Calculated properties

compound	space group	system	method	remark	result	experimental value
orthorhombic InAgTeSe	Pna21	-	r²SCAN+rVV10	-	volume 30 Å^3/atom	-
SrCdSn2O6	P-1	bands: hse06, direction: fastest, kelvin: 300, field: 300, length: 50	ensemble Monte Carlo (on r²SCAN's valleys corrected by HSE06)	-	maximum electron drift velocity 2.28 10⁷ cm/s; field strength at which the electron drift velocity rises to 90% of its maximum 310 kV/cm; electron vd (300 kV/cm) 2.02 10⁷ cm/s; average carrier energy for electrons under a 300 kV/cm applied field 0.224 eV; mean electron velocity over the first 50 nm of travel (E = 300 kV/cm) 1.90 10⁷ cm/s; μe along the field (Monte Carlo) 160 cm2/V·s	-
rock salt titanium carbide	Fm-3m	-	a learned potential, quasi-harmonic to first order, on a structure that the potential relaxed and DFT didn't	-	thermal expansion coefficient along the c axis at 300 K from a machine-learned potential 5.4 ×10⁻⁶ K⁻¹	linear thermal expansion coefficient = 7.4 10⁻⁶/K (B1 (NaCl), MC_x)
cubic gadolinium zirconate (Gd2Zr2O7)	Fd-3m	-	DFT (r2SCAN)	-	shear elastic modulus 95 GPa; modulus of elasticity in tension 242 GPa	shear modulus = 92 GPa (ultrasonic pulse-echo), Young's modulus = 236 GPa (ultrasonic pulse-echo)
rhombohedral InBi6Ba7O21	R-3	-	r²SCAN, for the best-conducting or the mean polarisation	-	lowest plasmon energy (best-conducting or mean polarization) 1.69 eV	-
cubic SnAu2Y	Fm-3m	-	DFT (r2SCAN)	-	shear elastic modulus 16 GPa; modulus of elasticity in tension 46 GPa	-
tetragonal Bi2Y2CaTe3	P4/nmm	-	r²SCAN+rVV10	-	net magnetic moment μ 0.0 μ_B/atom	-
tetragonal copper(II) gallate (CuGa2O4)	I41/amd	temperature: 300	r²SCAN+U	without scattering by spins	maximum directional κL at 300 K from the r2SCAN+U phonon Boltzmann transport equation 3.80 W/m·K; directionally averaged isotopically pure lattice thermal conductivity κ_lat at 300 K from the Boltzmann transport equation with r²SCAN+U 3.55 W/m·K; a-axis lattice thermal conductivity κ_lat at 300 K (r2SCAN+U, phonon BTE) 3.80 W/m·K; lattice contribution to the thermal conductivity along b at 300 K (Peierls–Boltzmann equation, r2SCAN with a Hubbard U correction) 3.80 W/m·K; c-axis lattice thermal conductivity at 300 K from the Boltzmann transport equation with r2SCAN+U 3.02 W/m·K	-
Hf3CN	Fddd	(100) surface	DFT (r2SCAN)	-	work function Φ 3.5 eV	-
trigonal ordered InSb0.125P0.875	P3m1	-	r²SCAN+rVV10	-	volume 26 Å^3/atom	-
orthorhombic NiSmB4	Cmmm	(111) surface plane, NSP calculation	DFT (r2SCAN)	-	work function Φ 3.8 eV	-
hexagonal AuCoO2	P63/mmc	-	r²SCAN+U	-	shear elastic modulus 77 GPa; modulus of elasticity in tension 206 GPa	-
hexagonal Mo2ScB4P	P-6m2	spin-orbit: if heavy	r²SCAN with the coupling to phonons	-	electronic heat capacity coefficient calculated with r2SCAN, after any correction for spin-orbit interaction 11.48 mJ/(mol K²)	-
orthorhombic bismuth selenobromide (BiSeBr)	Pnma	-	r²SCAN+D4, an upper bound	-	stabilisation energy of the polar phase relative to the non-polar reference 0.0 meV/atom; polarization switching barrier 0.0 meV/atom	-
monoclinic MoWTiO8	P21	gap: HSE06, wavelength: 589, thickness: 500	r²SCAN+rVV10 with independent particles and HSE06's gap	-	difference in optical absorption threshold between polarizations 0.31 eV; α at λ = 589 nm 0.00 per μm; theoretical maximum solar cell efficiency for a film 500 nm thick 1.7 %; ε∞ (IPA) 5.91; Abbe value 15.7	-
tetragonal CuAg2AsS4	I-4	-	DFT (r2SCAN)	-	aa component of the lattice thermal conductivity tensor at 300 K (BTE with r2SCAN force constants) 0.50 W/m·K; lattice thermal conductivity along the b axis at 300 K (BTE, r2SCAN) 0.50 W/m·K; lattice thermal conductivity along [001] at 300 K obtained by solving the BTE with r2SCAN force constants 0.45 W/m·K; thermal-conductivity-weighted median phonon mean free path at 300 K from r2SCAN BTE calculations 3.3 nm; mean κ_lat at 300 K with no phonon–isotope scattering (r2SCAN phonon BTE) 0.48 W/m·K; Γ_4ph/Γ_total of heat-carrying phonons at 300 K (r2SCAN, BTE) 35.0 %	-
rhombohedral ordered Hg0.5Cd0.5Te	R3m	-	DFT (r2SCAN)	-	volume 35 Å^3/atom	-
orthorhombic Mn2Nd2O7	Cmc21	-	r²SCAN+U	-	crystal density 6.65 g/cc; decomposition energy (negative if stable) 12 meV/atom	-
Tm3Ni2TaO9	P21/c	-	r²SCAN+U	-	K0 185 GPa	-
CaOs3PtSb12	R-3	-	DFT (r2SCAN)	-	net magnetic moment μ 0.0 μ_B/atom	-
trigonal In3Ca9O2	P-3m1	-	Meep, on r²SCAN	-	wire grid polarizer contrast ratio at 365 nm 14.0 dB; wire-grid transmission for the passed polarisation at 365 nm 59 %	-
Hf3Ru3GeAs2	P-62m	-	DFT (r2SCAN)	-	net magnetic moment μ 0.0 μ_B/atom	-
monoclinic Al32O47	P2	-	DFT (r2SCAN)	-	calculated VBM–CBM gap 3.8 eV	-
orthorhombic MgNaRbCl4	Pnma	-	DFT (r2SCAN)	-	crystal density 2.04 g/cc; decomposition energy (negative if stable) 47 meV/atom; cohesive energy Ec 3.40 eV/atom	-
Cu3Au3Ta2Te8	R3m	temperature: 600, bands: hse06, carriers: holes, doping: 19	strained cells' levels (r²SCAN, without spin-orbit coupling)	-	DP constant for holes 1.6 eV	-
monoclinic Sc5SiTe5	C2/m	(010) surface plane	r²SCAN+rVV10	-	γ_surf 0.5 J/m^2	-
triclinic Al2Zn5Mg2O14H14Br4Cl2F4	P1	-	hybrid DFT (HSE06)	-	calculated direct band gap 3.33 eV; calculated SOC-corrected band gap 3.25 eV	-
orthorhombic Al2HgSb2Te	Imm2	-	DFT (r2SCAN)	-	ΔEf -0.3 eV/atom	-
tetragonal Sc2AsSe	I41/amd	spin-orbit: if heavy	DFT (r2SCAN)	-	electrical resistivity due to phonon scattering at 300 K in the direction of highest conductivity (r²SCAN plus any spin-orbit coupling correction) 18.11 μΩ·cm; maximum-to-minimum directional resistivity ratio from r2SCAN with any spin-orbit coupling correction 1.47; ρph(77 K) from Ziman's formula (r2SCAN, with any SOC correction) 2.38 μΩ·cm; temperature coefficient of the phonon-limited resistivity at 300 K (r2SCAN, with any spin-orbit correction) 0.377 % per K; electron Drude lifetime τD at T = 300 K from r2SCAN, with spin–orbit correction if any 12.7 fs; Drude plasma frequency from r2SCAN, SOC-corrected where applicable 4.36 eV	-
tetragonal Y3Sb2Te3	I4/mmm	-	r²SCAN+rVV10	-	crystal density 6.21 g/cc; decomposition energy (negative if stable) 36 meV/atom; cohesive energy Ec 4.67 eV/atom; density of states at the Fermi energy 0.16 per eV per atom	-
orthorhombic VCr2SrO6	Cmc21	-	r²SCAN+U	-	max. atomic moment 2.39 μ_B; μ_0M_s 0.00 T; energy of the lowest non-ferromagnetic order relative to the ferromagnetic state -24 meV per magnetic atom	-
Ba2Pb5Te2	P4/nmm	(001) surface	r²SCAN+rVV10	-	γ_surf 0.2 J/m^2	-